## Ca2 Cu2 Ge3 Zn1 (#38)
r2SCAN meta-GGA results
calculated band gap: 0.00 eV

## CsSnCl3 (R3m)
HSEsol results
calculated least direct gap: 2.34 eV
calculated band gap with spin-orbit coupling: 2.10 eV
density: 3.43 g/cm³
energy above competing phases: 18 meV/atom
measured: CsSnCl3 (Pm-3m): optical gap 2.83 eV (at room temperature, by diffuse reflectance, on a powder); CsSnCl3 (cubic perovskite, Pm-3m): band gap 2.83 eV (powder, 300 K, UV-visible diffuse reflectance); CsSnCl3 (monoclinic, P21/c): density 3.45 g/cm³ (single crystal, directly measured density)

## RbCuHfS3 (Cmcm)
r2SCAN meta-GGA results
density: 5.23 g/cm³
energy above competing phases: -97 meV/atom
cohesive energy: 4.79 eV/atom

## Co3 Li5 N3 (#189)
r2SCAN meta-GGA results
density: 3.37 g/cm³
energy above competing phases: -17 meV/atom
cohesive energy: 3.68 eV/atom
states at Fermi level: 0.15 per eV per atom